r2SCAN+rVV10 gives CuFeCl4 (space group P-42c) a volume of 23.3 Å³/atom. HSEsol predicts that tetragonal AgAlSi2P4 (space group I-4, No. 82) has a total magnetic moment per atom of 0.00 μB/atom. GGA-PBE predicts that xenotime-type EuAsO4 has a volume of 14.3 Å³/atom. Measurements on it find a volume of 13.62 Å³/atom (295 K, diffraction). r2SCAN+rVV10 predicts that triclinic NdReB2O8 (space group P-1, No. 2) has a heat of formation of -2.55 eV atom⁻¹.